Benchmark for EuPdH3 (Pm-3m)

Volume. Calculations give 10.88 Å³/atom with r²SCAN and 11.02 Å³/atom with GGA-PBE. Experiment gives 10.98 Å³/atom (diffraction).